First-principles data

When Ni3Mg2As (No. 166) is calculated with GGA-PBEsol, the volume is 13.3 Å³ per atom.

When SnAg2In2Sb (No. 99) is calculated with r2SCAN+rVV10, the volume is 23.7 Å³ per atom.

When PtTa5 (No. 12) (+1.5% equibiaxial strain in (100)) is calculated with GGA-PBEsol, the volume is 17.4 Å³ per atom.

When CuIrSc (No. 63) is calculated with PET-OMAD-S (machine-learned potential), the volume is 15.6 Å³ per atom.

When SrMgAu2In2 (P-3m1) is calculated with HSEsol+SOC, the volume is 23.5 Å³ per atom.

Measurements on Sn4Pt (Ccce) find a volume of 23.39 Å³/atom (diffraction). We ran HSE on Sn4Pt (No. 68) and found that its volume is 23.6 Å³ per atom.

When TiAl2MgO6 (No. 146) is calculated with r²SCAN, the volume is 9.3 Å³ per atom.

We ran r²SCAN on cobalt monosilicide (No. 62) and found that its volume is 11.3 Å³ per atom.